Formula, Symmetry, Case, experiment, Method, Remark, Magnetic moment per atom [Bohr magnetons per atom]
VCo₅Ga₆, #71, +1% (010) biaxial strain, -, DFT (PBEsol), -, 0.24
SrBiFeSnO6, R3, -, -, DFT (r2SCAN), not the ground state, 0.50
YFe₃Ni₂, #191, -, -, DFT (r2SCAN), -, 1.45
Na₂ScCrSe₄, #10, parallel spin alignment, -, v2-sregTM, -, 0.37
MoCo₄Pt, #216, -, -, DFT-LDA, -, 0.37
NiCl3, R-3c, -, -, DFT (r2SCAN), -, 0.25
Ca4Co3Ir3Pb2, R-3m, -, -, DFT (PBEsol), -, 0.27
Rh₅Co, #164, -, -, rVV10, -, 0.34
V₉O₁₇, #2, +1.5% (001) biaxial strain, -, hybrid DFT (HSE06), -, 0.42
CrPt3, I4/mmm, spins parallel, "CrPt3 (Pm-3m): net moment = 0.63 μB/atom (from the magnetisation, on an annealed alloy)", DFT (PBEsol), -, 0.49
LaMnIn5, P4/mmm, -, -, AM05, -, 0.38
Fe₁₃Ge₃, #221, uniaxial [111] strain of -1.5%, -, hybrid DFT (HSE06), -, 2.34
Mg₂GdAu, #139, -, -, HSEsol, -, 0.00
C₄H₁₄Br₂CoN₂O₆, #14, -, -, DFT (r2SCAN), -, 0.10
Mn₂Ag₂AsS₆, #12, spins antiparallel between neighbouring (100) planes, -, hybrid DFT (HSE06), -, 0.00
Fe₄CoPd₂Ni, #139, -1.2% (001) biaxial strain, -, DFT (r2SCAN), -, 1.88
VW₃Se₇Te, #156, -, -, DFT (PBEsol), -, 0.07
Fe2Pt3Pd2, C2/m, on the lattice of Fe2Pt3Ni2, -, hybrid DFT (HSE06), -, 1.20
Rb₂CuCrCl₆, #164, "spiral magnetic structure, 120° turn angle", -, DFT (PBEsol), -, 0.00
Mn₂Te, #63, -, -, hybrid DFT (HSE06), not the ground state, 2.44
CoPt₂Zn, #99, -, -, BLYP, -, 0.43
VMnAl₂, #123, -1.5% (001) biaxial strain, -, DFT-LDA, -, 0.53
Au4MnTe4, I-42m, -, -, hybrid DFT (HSE06), -, 0.46
Na₂AuCoO₄, #6, -1% (100) biaxial strain, -, DFT (PBEsol), -, 0.00
Co₃Sn₂S₂, #166, -1% (10-10) biaxial strain, "unstrained Co3Sn2S2 (shandite, R-3m): saturation moment per atom = 0.12 μB (single crystal, 5 K, VSM hysteresis loop with fit)", vdW-DF2, -, 0.14
Hf₂Co₆C, #225, spins antiparallel between neighbouring (111) planes, -, HLE17, -, 0.00
Pt₄NiAg, #123, moments aligned ferromagnetically, -, DFT-LDA, -, 0.19
Co₄Rh, #87, at a pressure of 8 GPa, -, DFT (r2SCAN), -, 1.68
Zr₃CrSi₄C₈, #1, -, -, DFT (PBEsol), -, 0.03
Rh4NiCu5, P3m1, -, -, r2SCAN+rVV10, doubtful, 0.15
Re2VS4Se2, P3m1, -, -, rMGGAC, "doubtful: the cells may be in different spin or electronic states, so their differences needn't come from the stated change", 0.03
UAu₂, #191, -, -, DFT (r2SCAN), not the ground state; doubtful: it relaxed to a cell whose proportions differ from the given one's by over 8%, 0.81